Computed values

r²SCAN+rVV10 gives Cs4CaF6 (R-3c) a V/N of 23 Å³/atom.

Experiment gives CsI3 (Pnma) a band gap of 1.79 eV (single crystal). r²SCAN+rVV10 gives CsI3 (Pnma) a calculated E_g of 2.0 eV.

the RPA on the volume (on r²SCAN's orbitals) predicts that CaPdCu (Imma) has an equilibrium volume V_0 within the random phase approximation (RPA) of 17.85 Å³/atom.

r2SCAN meta-GGA predicts that Hf₅BN₄ (Cmcm, no. 63) has a V/N of 12 Å³/atom.

r2SCAN meta-GGA gives interstitial P in Sc3InN2 (P63/mmc) a binding energy of a single interstitial P atom of -1.37 eV, a relaxation volume Ω_rel of an interstitial phosphorus atom of 9.9 Å3 and a change in total magnetic moment of the cell on adding one P atom of 0.00 Bohr magnetons.

r2SCAN meta-GGA predicts that TiNbN2 (Pmmn) has a crystallographic density D_x of 6.95 g/cc, a cohesive energy of the solid of 6.73 eV atom⁻¹ and a D(E_F) of 0.36 per eV per atom.

Experimentally, HoZrSb (I4/mmm) has an ordered moment of 5.11 μB (powder, for Ho, 2 K, neutron diffraction). r²SCAN+rVV10 gives HoZrSb (I4/mmm, no. 139) (remark: 4f moments left out; the magnetic order is undecided) a maximum local magnetic moment of 0.04 Bohr magnetons, a saturation magnetisation μ_0M_s of 0.03 T, an absolute value of the spin polarization at E_F of 8 % and an energy gain of the FM state over the most stable alternative spin configuration of 0.0 meV per magnetic atom.

the study of adsorption in HSE06+D4 (starting from r²SCAN's structures) predicts that the (0001) surface of Na3MoCl6 (P-31c) has an E_ads of CO (HSE06+D4) of -0.23 eV.

r2SCAN meta-GGA gives the InV₂O₅(100) surface (Cmcm, no. 63) a workfunction of 4.2 eV.

r2SCAN meta-GGA predicts that Ba2U2O7 (Imma) has a V/N of 17 Å³/atom.

When BeAl2O4 (Pnma) is measured, the band gap is 9.0 eV (single crystal, 300 K, estimate from VUV reflection and luminescence excitation spectra). HSE06 hybrid DFT gives beryllium aluminium oxide (BeAl₂O₄) (Pnma, no. 62) a calculated E_g of 8.3 eV.

r²SCAN+rVV10 gives Ag₂PbHgTe₃S (Cm, no. 8) a ΔE_f of -0.1 eV atom⁻¹.